Computed values

We ran DFT-PBE on Zr4Os3Cl2 (space group I4/mmm, No. 139) and found that its heat of formation is -0.8 eV atom⁻¹. We ran DFT-PBE on Na2ZrF6 (space group P-31m, No. 162) and found that its V/N is 15 Å³ per atom. In the lab, Na2ZrF6 (P21/c) shows a volume of 13.34 Å³/atom (diffraction). We ran r²SCAN+rVV10 on NaScI4 (space group Cmcm) and found that its heat of formation is -1.3 eV atom⁻¹. When Th8C (space group Fm-3m, No. 225) is calculated with DFT (r2SCAN), the ρ_calc is 11.64 g/cm^3 and the atomisation energy per atom is 6.19 eV atom⁻¹. When Th2Fe2Co9Ni6 (space group R-3m, No. 166) is calculated with DFT (r2SCAN), the heat of formation is -0.2 eV atom⁻¹. We ran DFT (r2SCAN) on LaVO4 (space group I41/a) (no spin) and found that its heat of formation is -3.3 eV atom⁻¹. When BiAlSiO5 (space group C2/c, No. 15) is calculated with DFT-PBE, the V/N is 12 Å³ per atom. We ran DFT (r2SCAN) on FeO(OH) (space group Pna21, No. 33) and found that its V/N is 8 Å³ per atom. Experiment gives FeO(OH) (Cmc21) a volume of 9.31 Å³/atom (diffraction).